In2MnNiO6 (P21/c) by PBEsol+U -> largest single-site spin moment (m_max) 3.032 μB; vs experiment: ordered moment = 3 μB (for Mn, 1.5 K, neutron powder diffraction)
GdVO4 (I41/amd) by DFT (r2SCAN) -> largest single-site spin moment (m_max) 6.879 μB